formula	symmetry	case	expt.	functional	remark	net magnetization [Bohr magnetons per atom]
WTaRuNi	Pmmm	on the lattice of WMoRuNi	-	DFT-r2SCAN	-	0.0
RuAlCl6	R-3m	-2% uniaxial strain along [0001]	-	DFT (LDA)	not the ground state	0.0
ilmenite-type NaMnCl3	-	biaxial ε_∥ = +1.5%, (11-20) plane	-	DFT (LDA)	-	1.0
VRuNiAu	Pmmm	-	-	DFT-r2SCAN	doubtful	0.1
CoPd5	P-62m, #189	-	-	DFT (LDA)	-	0.6
CoAgGaSe2S	P1, #1	-	-	DFT-PBEsol	not the ground state	0.4
CoPt2Ni2	I4mm, #107	-	-	rev-vdW-DF2	-	0.7
Mn3Al	Fm-3m	-	-	DFT (LDA)	not the ground state	0.7
MgCoO2	P4/mmm, #123	-	-	DFT-HSE06	not the ground state	0.8
hexagonal FeGe	-	biaxial ε_∥ = -3%, (10-10) plane	unstrained FeGe (B20, P213): saturation moment per atom = 0.5 μB (bulk, field-saturated helimagnet)	DFT (LDA)	-	0.7
La2TiTe	R-3m, #166	in the unit cell of La2IrTe	-	DFT (LDA)	-	0.4
MnAgGa	P63/mmc	-	-	DFT-HSE06	-	1.4
L12 CrPd3	-	uniaxially strained by -0.5% along [001]	-	DFT-PBEsol	-	0.0
TiFeCoSi	F-43m, #216	ε_biax = +1.5% in the (001) plane, all other strains zero	unstrained TiFeCoSi (F-43m): saturation moment per atom = 0.3108 μB (magnetometry)	MS-B86bl	-	0.2
MnFeGa2	Fm-3m, #225	-	-	DFT-PBEsol	-	0.7
MnFeInGa	Pmmm	-	-	DFT-PBEsol	-	1.1
NiGa2Se4	I-4, #82	-	-	DFT-r2SCAN	-	0.3
NiCr2SnO6	R3, #146	-	-	HISS	-	0.4
MnAl2	P6/mmm, #191	-	-	DFT-PBEsol	not the ground state	0.5
PrNiC2	Amm2, #38	-	-	MS-B86bl	-	0.6
VAuAl	P6_3/mmc, #194	-	-	HSE12	not the ground state	0.9
YTiBr2Cl4	P1, #1	-	-	rVV10	-	0.1
HfVI6	C2/m, #12	biaxial ε_∥ = +0.75%, (0001) plane	-	r2SCAN+D3(BJ)	-	0.0
Mn2FePd	Pmm2, #25	4 GPa	-	r2SCAN+rVV10	-	2.8
ordered Ni2Sn0.5Si0.5O4	F-43m, #216	2 GPa	-	vdW-DF	-	0.6
B19 TiAu	Pmma	+1.5% biaxial strain in the (001) plane, other dimensions held	-	r2SCAN+rVV10	-	0.6
hcp Co	P63/mmc	-	saturation moment per atom = 1.72 μB (extrapolated to 0 K)	PBEsol+SOC	-	1.6
LiCo2Si	Fm-3m, #225	in the unit cell of LiRh2Si	-	DFT-HSE06	-	0.8
CsKMnF2Cl4	I-4m2, #119	-	-	DFT-r2SCAN	-	0.3
FeTaF6	Fm-3m, #225	uniaxially strained by +2% along [001]	-	DFT-PBEsol	-	0.4
Co4Rh	I4/m, #87	-	-	DFT-r2SCAN	-	1.7
MgCdHgCuO4	Cm, #8	-	-	DFT-r2SCAN	-	0.1